{"formula": "K3SmGa3B12S12I", "sg": "P6322", "measured": "volume 21.05 Å³/atom (293 K, diffraction)", "xc": "HSEsol", "volume [Å^3/atom]": 20.6}
{"formula": "cubic strontium chloride", "measured": "refractive index 1.6", "xc": "PBE0", "remark": "of the electrons alone, at long wavelengths", "refractive index": 1.64, "birefringence δ": 0.000}